Simulation summary

## Al₂Ga₂SiO₈ (space group Cm, no. 8), +1.5% biaxial strain in the (001) plane
r2SCAN results
volume: 10.2 Å³/atom

## PtVTe₄ (space group P2/m, no. 10), +3% biaxial strain in the (100) plane
PBE+D3(BJ) results
volume: 25.2 Å³/atom

## zinc-blende ZnSe (space group F-43m), -1.2% uniaxial strain along [110]
Stillinger-Weber (force field) results
volume: 22.7 Å³/atom
measured: unstrained ZnSe (F-43m): volume = 22.55 Å³/atom (diffraction)

## InNi₂ZrCd (space group Cmmm, no. 65), -1% uniaxial strain along [001]
MACE-MPA-0 (machine-learned potential) results
remark: doubtful: it relaxed to a cell whose proportions differ from the given one's by over 8%
volume: 17.4 Å³/atom

## AlCo₂La₂As (space group P4mm, no. 99), +1% biaxial strain in the (001) plane
PET-OMat-S (machine-learned potential) results
volume: 21.4 Å³/atom

## gaspéite (nickel(II) carbonate)
r2SCAN results
remark: not the ground state
volume: 8.9 Å³/atom
measured: volume = 9.05 Å³/atom (diffraction)

## ordered Sn₀.₂₅Si₀.₂₅Ge₀.₅ (space group R3m, no. 160), +0.8% biaxial strain in the (0001) plane
MACE-MPA-0 (machine-learned potential) results
volume: 25.5 Å³/atom

## SnZrSrCaO₆ (space group F-43m, no. 216)
SevenNet-0 (machine-learned potential) results
volume: 14.1 Å³/atom

## Ti₂CoO₄ (space group Fd-3m, no. 227)
r2SCAN results
volume: 10.8 Å³/atom

## Hg₂CuZr (space group F-43m, no. 216), +3% biaxial strain in the (001) plane
r2SCAN results
volume: 19.0 Å³/atom
measured: unstrained Hg2CuZr (F-43m): volume = 21.07 Å³/atom (diffraction)

## B2 MgAg (space group Pm-3m)
revPBE results
volume: 19.1 Å³/atom
measured: volume = 18.16 Å³/atom (diffraction)

## In₄AuCo (space group R-3m, no. 166), +2.4% biaxial strain in the (10-10) plane
PBE results
volume: 22.8 Å³/atom